DFT results

## trigonal Te [P3221], (0001) surface, 15.9 Å film
HSE results
calculated E_gap: 0.00 eV
experiment: bulk Te (hexagonal, P3121): band gap = 0.34 eV

## (110)-oriented BN surface [F-43m, cubic], 7.6 Å film
PBE0@PBE results
calculated E_gap: 4.63 eV
experiment: bulk BN (zincblende, F-43m): band gap = 6.36 eV (298 K)

## (010)-oriented ordered Hf0.5Zr0.5O2 surface [Cmmm, orthorhombic], 13.8 Å film
GGA-PBE results
calculated E_gap: 3.52 eV

## CuPt-type In0.5Al0.5P
GGA-PBE results
calculated E_gap: 1.43 eV
experiment: In0.5Al0.5P (zincblende random alloy, F-43m): smallest direct gap = 2.6 eV (film, low-temperature optical absorption)

## zinc-blende SiGe [F-43m]
LAK results
calculated E_gap: 1.17 eV
experiment: Si0.5Ge0.5 (alloy, amorphous): optical gap = 1.45 eV (film, hydrogenated a-Si,Ge:H, about 50 at.% Ge, glow discharge, Tauc plot)

## SnSi2 [I4_1/amd, tetragonal]
PBE0 results
calculated E_gap: 1.32 eV

## (001)-oriented NiFe surface [C2/m, monoclinic], 4.3 Å film
r²SCAN results
calculated E_gap: 0.00 eV

## (11-20)-oriented GaAlPAs surface [P3m1, trigonal], 9.8 Å film
GGA-PBEsol results
calculated E_gap: 1.32 eV

## beta-Ge3N4 [P6_3/m, hexagonal]
PBE0@PBE results
calculated E_gap: 4.37 eV

## (100)-oriented Co2Cu surface [I4/mmm, tetragonal], 5.1 Å film
PW91 results
calculated E_gap: 0.00 eV

## Al2Ga2SbAs3 [Cmm2, orthorhombic]
HSEsol results
calculated E_gap: 1.00 eV

## ordered Zr0.75Ti0.25O2 [P-43m, cubic]
GGA-PBE results
calculated E_gap: 3.37 eV